Simulation summary

orthorhombic Mo11O48SnW12 (space group #65) | r²SCAN+U | maximum atomic magnetic moment μ_max: 1.73 Bohr magnetons | saturation magnetisation μ_0M_s: 0.63 T | magnetic energy difference ΔE = E_other − EFM (lowest-energy other order): 4 meV per magnetic atom
orthorhombic CoNiY (space group #74) | r²SCAN | maximum atomic magnetic moment μ_max: 1.56 Bohr magnetons | saturation magnetisation μ_0M_s: 0.00 T | unsigned degree of spin polarisation at EF: 0.00 % | magnetic energy difference ΔE = E_other − EFM (lowest-energy other order): -13 meV per magnetic atom
orthorhombic CuGd2NaS4 (space group #63) | r²SCAN | maximum atomic magnetic moment μ_max: 6.96 Bohr magnetons | saturation magnetisation μ_0M_s: 0.00 T | magnetic energy difference ΔE = E_other − EFM (lowest-energy other order): -3 meV per magnetic atom
Pb27Sn8ReTe36 (space group Amm2) | r²SCAN+rVV10 (remark: the magnetic order is undecided) | maximum atomic magnetic moment μ_max: 2.85 Bohr magnetons | saturation magnetisation μ_0M_s: 0.02 T | unsigned degree of spin polarisation at EF: 56 % | magnetic energy difference ΔE = E_other − EFM (lowest-energy other order): 3 meV per magnetic atom
Sc4CoZn3 (space group P4/mmm) | revTPSS (remark: the magnetic order is undecided) | maximum atomic magnetic moment μ_max: 0.93 Bohr magnetons | saturation magnetisation μ_0M_s: 0.03 T | unsigned degree of spin polarisation at EF: 5 % | magnetic energy difference ΔE = E_other − EFM (lowest-energy other order): -1 meV per magnetic atom
URhGe (space group Pnma) | r²SCAN | maximum atomic magnetic moment μ_max: 2.09 Bohr magnetons | saturation magnetisation μ_0M_s: 0.00 T | unsigned degree of spin polarisation at EF: 0.00 % | magnetic energy difference ΔE = E_other − EFM (lowest-energy other order): -39 meV per magnetic atom [expt.: ordered moment = 0.4 μB (orthorhombic TiNiSi type, for U), saturation moment per atom = 0.13 μB]
tetragonal Sb8Te7TiU8 (space group #107) | r²SCAN+rVV10 (remark: the magnetic order is undecided) | maximum atomic magnetic moment μ_max: 2.80 Bohr magnetons | saturation magnetisation μ_0M_s: 0.46 T | unsigned degree of spin polarisation at EF: 69 %
rhombohedral Fe8GaHf3 (space group #160) | r²SCAN | maximum atomic magnetic moment μ_max: 2.43 Bohr magnetons | saturation magnetisation μ_0M_s: 1.06 T | unsigned degree of spin polarisation at EF: 13 % | magnetic energy difference ΔE = E_other − EFM (lowest-energy other order): 29 meV per magnetic atom
LaBi3Ni4O12 (space group P1) | r²SCAN+U+rVV10 | maximum atomic magnetic moment μ_max: 1.65 Bohr magnetons | saturation magnetisation μ_0M_s: 0.00 T | magnetic energy difference ΔE = E_other − EFM (lowest-energy other order): -70 meV per magnetic atom
hexagonal Cr7N16Tc (space group #187) | r²SCAN (remark: the magnetic order is undecided) | maximum atomic magnetic moment μ_max: 0.80 Bohr magnetons | saturation magnetisation μ_0M_s: 0.06 T | unsigned degree of spin polarisation at EF: 53 %
monoclinic FeNiO12V4 (space group #5) | r²SCAN | maximum atomic magnetic moment μ_max: 3.45 Bohr magnetons | saturation magnetisation μ_0M_s: 0.30 T | magnetic energy difference ΔE = E_other − EFM (lowest-energy other order): 1 meV per magnetic atom
monoclinic F32H16N16O48TiXe15 (space group #8) | r²SCAN+D4 (remark: the magnetic order is undecided) | maximum atomic magnetic moment μ_max: 0.15 Bohr magnetons | saturation magnetisation μ_0M_s: 0.01 T | unsigned degree of spin polarisation at EF: 22 %
monoclinic BCrF5 (space group #15) | r²SCAN+U (remark: the magnetic order is undecided) | maximum atomic magnetic moment μ_max: 3.10 Bohr magnetons | saturation magnetisation μ_0M_s: 0.49 T | magnetic energy difference ΔE = E_other − EFM (lowest-energy other order): 0.0 meV per magnetic atom
cubic MoO24Pb8Zr7 (space group #221) | r²SCANh | maximum atomic magnetic moment μ_max: 1.05 Bohr magnetons | saturation magnetisation μ_0M_s: 0.00 T
monoclinic AsCo2Sn (space group #14) | r²SCAN+rVV10 (remark: the magnetic order is undecided) | maximum atomic magnetic moment μ_max: 0.42 Bohr magnetons | saturation magnetisation μ_0M_s: 0.00 T | unsigned degree of spin polarisation at EF: 0.00 % | magnetic energy difference ΔE = E_other − EFM (lowest-energy other order): -2 meV per magnetic atom
Sr8Rh3RuO16 (space group I-4) | r²SCAN (remark: the magnetic order is undecided) | maximum atomic magnetic moment μ_max: 1.39 Bohr magnetons | saturation magnetisation μ_0M_s: 0.15 T | unsigned degree of spin polarisation at EF: 56 % | magnetic energy difference ΔE = E_other − EFM (lowest-energy other order): -1 meV per magnetic atom
tetragonal Mg2Sc2Y (space group #139) | r²SCAN | maximum atomic magnetic moment μ_max: 0.38 Bohr magnetons | saturation magnetisation μ_0M_s: 0.10 T | unsigned degree of spin polarisation at EF: 13 % | magnetic energy difference ΔE = E_other − EFM (lowest-energy other order): 12 meV per magnetic atom
tetragonal HgMg24Ni3O32Zn4 (space group #139) | r²SCAN+U (remark: the magnetic order is undecided) | maximum atomic magnetic moment μ_max: 1.65 Bohr magnetons | saturation magnetisation μ_0M_s: 0.04 T | magnetic energy difference ΔE = E_other − EFM (lowest-energy other order): -65 meV per magnetic atom
monoclinic MnP3O9 (manganese(III) metaphosphate) (space group #9) | r²SCAN+U (remark: the magnetic order is undecided) | maximum atomic magnetic moment μ_max: 3.38 Bohr magnetons | saturation magnetisation μ_0M_s: 0.10 T | magnetic energy difference ΔE = E_other − EFM (lowest-energy other order): 0.0 meV per magnetic atom
monoclinic Si31W (space group #8) | r²SCAN (remark: the magnetic order is undecided) | maximum atomic magnetic moment μ_max: 1.02 Bohr magnetons | saturation magnetisation μ_0M_s: 0.04 T | magnetic energy difference ΔE = E_other − EFM (lowest-energy other order): -3 meV per magnetic atom
tetragonal Ga3Sc5 (space group #140) | r²SCAN+rVV10 (remark: the magnetic order is undecided) | maximum atomic magnetic moment μ_max: 0.08 Bohr magnetons | saturation magnetisation μ_0M_s: 0.05 T | unsigned degree of spin polarisation at EF: 1 % | magnetic energy difference ΔE = E_other − EFM (lowest-energy other order): 1.3 meV per magnetic atom
rhombohedral B4Fe3O12Pr (space group #155) | r²SCAN+U (remark: 4f moments left out) | maximum atomic magnetic moment μ_max: 4.03 Bohr magnetons | saturation magnetisation μ_0M_s: 0.00 T | magnetic energy difference ΔE = E_other − EFM (lowest-energy other order): -19 meV per magnetic atom
monoclinic Al16Ga7In8MnO48 (space group #5) | r²SCAN (remark: the magnetic order is undecided) | maximum atomic magnetic moment μ_max: 3.16 Bohr magnetons | saturation magnetisation μ_0M_s: 0.05 T | magnetic energy difference ΔE = E_other − EFM (lowest-energy other order): 0.0 meV per magnetic atom
trigonal Al6Co5 (space group #164) | r²SCAN | maximum atomic magnetic moment μ_max: 0.69 Bohr magnetons | saturation magnetisation μ_0M_s: 0.00 T | unsigned degree of spin polarisation at EF: 0.00 % | magnetic energy difference ΔE = E_other − EFM (lowest-energy other order): -6 meV per magnetic atom
cubic CGeMn3 (space group #221) | r²SCAN | maximum atomic magnetic moment μ_max: 3.01 Bohr magnetons | saturation magnetisation μ_0M_s: 0.00 T | unsigned degree of spin polarisation at EF: 0.00 % | magnetic energy difference ΔE = E_other − EFM (lowest-energy other order): -55 meV per magnetic atom
hexagonal Co2IPr2 (space group #194) | r²SCAN (remark: 4f moments left out; the magnetic order is undecided) | maximum atomic magnetic moment μ_max: 1.72 Bohr magnetons | saturation magnetisation μ_0M_s: 0.24 T | unsigned degree of spin polarisation at EF: 33 % | magnetic energy difference ΔE = E_other − EFM (lowest-energy other order): 3 meV per magnetic atom
diyttrium carbide electride | r²SCAN | maximum atomic magnetic moment μ_max: 0.02 Bohr magnetons | saturation magnetisation μ_0M_s: 0.05 T | unsigned degree of spin polarisation at EF: 4 %
tetragonal Nb2O14Ti5 (space group #136) | r²SCAN (remark: the magnetic order is undecided) | maximum atomic magnetic moment μ_max: 0.24 Bohr magnetons | saturation magnetisation μ_0M_s: 0.10 T | magnetic energy difference ΔE = E_other − EFM (lowest-energy other order): 4 meV per magnetic atom
tetragonal Ba3GaO5 (space group #140) | r²SCAN | maximum atomic magnetic moment μ_max: 0.51 Bohr magnetons | saturation magnetisation μ_0M_s: 0.08 T | unsigned degree of spin polarisation at EF: 100 % | magnetic energy difference ΔE = E_other − EFM (lowest-energy other order): 31 meV per magnetic atom
rhombohedral Al2Ti3 (space group #166) | r²SCAN | maximum atomic magnetic moment μ_max: 0.76 Bohr magnetons | saturation magnetisation μ_0M_s: 0.21 T | unsigned degree of spin polarisation at EF: 34 % | magnetic energy difference ΔE = E_other − EFM (lowest-energy other order): 11 meV per magnetic atom
orthorhombic Mn2O5Sr2 (space group #55) | r²SCAN+rVV10 | maximum atomic magnetic moment μ_max: 3.04 Bohr magnetons | saturation magnetisation μ_0M_s: 0.00 T | magnetic energy difference ΔE = E_other − EFM (lowest-energy other order): -92 meV per magnetic atom [expt.: ordered moment = 3.44 μB (for Mn, at 20 K, by neutron diffraction, on a powder)]
Mg4VO5 (space group R-3m) | r²SCAN+rVV10 | maximum atomic magnetic moment μ_max: 2.08 Bohr magnetons | saturation magnetisation μ_0M_s: 0.00 T | magnetic energy difference ΔE = E_other − EFM (lowest-energy other order): -382 meV per magnetic atom